Calculated properties

crystal  symmetry  method  remark  result  experiment
ZnCd2HgSb4  P2_1, monoclinic  HSE06  -  calculated minimum direct band gap 0.58 eV  -
CdGaSbS  Pmn21  HSE06  -  calculated minimum direct band gap 1.00 eV  -
Ge3N4  P-43m, cubic  r2SCAN  -  calculated minimum direct band gap 2.21 eV  -
ZnO  P6_3mc, hexagonal  HSE06  -  calculated minimum direct band gap 2.46 eV  ZnO (wurtzite, P63mc): band gap 3.37 eV (bulk)
rhombohedral YOF  -  HSE06  -  calculated minimum direct band gap 6.64 eV  band gap 7.2 eV (powder)
LiSrGa2AlN4  P42/m  HSE06  -  calculated minimum direct band gap 3.66 eV; calculated band gap in the presence of spin-orbit coupling 3.65 eV  -
BiAgS2  C2/c, monoclinic  HSE06  -  calculated minimum direct band gap 0.71 eV; calculated band gap in the presence of spin-orbit coupling 0.20 eV  BiAgS2 (alloy, Fm-3m): band gap 0.79 eV (photothermal deflection spectroscopy)
Cs5GeSb2As  Pnma, orthorhombic  HSE06  -  calculated minimum direct band gap 1.21 eV; ρ 4.37 g/cm3; E_hull (compound itself excluded from the hull) 1 meV per atom  -
Be2ClF7  Cc, monoclinic  HSE06  -  calculated minimum direct band gap 5.84 eV  -
GaIn3N4  Cm, monoclinic  HSE06  -  calculated minimum direct band gap 1.06 eV; ρ 6.79 g/cm3; E_hull (compound itself excluded from the hull) 102 meV per atom  -
ZnRbBrCl2  Pnma, orthorhombic  HSE06  -  calculated minimum direct band gap 5.10 eV  -
MoBeO4  F-43m, cubic  HSE06  -  calculated minimum direct band gap 5.91 eV; calculated band gap in the presence of spin-orbit coupling 5.64 eV; ρ 2.40 g/cm3; E_hull (compound itself excluded from the hull) -42 meV per atom  -
Sn2Rb2O3  R-3m, rhombohedral  HSE06  -  calculated minimum direct band gap 1.64 eV  -
K3As4OBr2Cl4F7  P1, triclinic  HSEsol  -  calculated minimum direct band gap 4.96 eV; calculated band gap in the presence of spin-orbit coupling 4.91 eV; ρ 2.75 g/cm3; E_hull (compound itself excluded from the hull) 30 meV per atom  -
ClF8P  C2/c, monoclinic  HSE06  -  calculated minimum direct band gap 5.77 eV  -
W2La2O9  I2_13, cubic  HSE06  -  calculated minimum direct band gap 4.67 eV; calculated band gap in the presence of spin-orbit coupling 4.48 eV  -
Cs2K2CuCdSnAs  Pmma  HSE06  -  calculated minimum direct band gap 0.39 eV; calculated band gap in the presence of spin-orbit coupling 0.41 eV  -
Cu3AgP8  P21  HSE06  -  calculated minimum direct band gap 1.55 eV  -
KTmMo2O8  Pbcn  HSE06  4f levels left out  calculated minimum direct band gap 5.14 eV  -
HgBi2Se2S2  R-3m, rhombohedral  r2SCAN+D4  -  calculated minimum direct band gap 0.75 eV  -
V3Cd2Cu2AgO12  I4_1/a, tetragonal  r2SCAN  -  calculated minimum direct band gap 0.87 eV  -
Cu3SiTe3  P-31m, trigonal  HSE06  -  calculated minimum direct band gap 0.36 eV  -
Lu2O2Te  P-3m1  HSE06  -  calculated minimum direct band gap 1.16 eV  -
ZrMg2Dy4GeO12  P-1, triclinic  HSE06  4f levels left out  calculated minimum direct band gap 6.37 eV  -
InDyI3Br  Pc, monoclinic  HSE06  4f levels left out  calculated minimum direct band gap 3.22 eV; calculated band gap in the presence of spin-orbit coupling 3.04 eV  -
WZrO5  Pmmn, orthorhombic  r2SCAN+U  -  calculated minimum direct band gap 2.86 eV  -
ZrHf3O8  P-1, triclinic  HSE06  -  calculated minimum direct band gap 5.86 eV; calculated band gap in the presence of spin-orbit coupling 5.69 eV  -
Al2PdTe4  I4/m, tetragonal  HSE06+D3  -  calculated minimum direct band gap 1.73 eV; calculated band gap in the presence of spin-orbit coupling 1.31 eV; ρ 5.92 g/cm3; E_hull (compound itself excluded from the hull) 57 meV per atom  -
In3MgLiAs4  P-4m2, tetragonal  HSE06  -  calculated minimum direct band gap 0.78 eV  -
In2HgSe2  P-6m2, hexagonal  HSE06  -  calculated minimum direct band gap 1.40 eV  -
Al4AsP3  P6_3mc, hexagonal  HSE06  -  calculated minimum direct band gap 2.45 eV; calculated band gap in the presence of spin-orbit coupling 2.40 eV  -
AgLuLa8Si6O26  P3, trigonal  HSE06  -  calculated minimum direct band gap 5.68 eV  -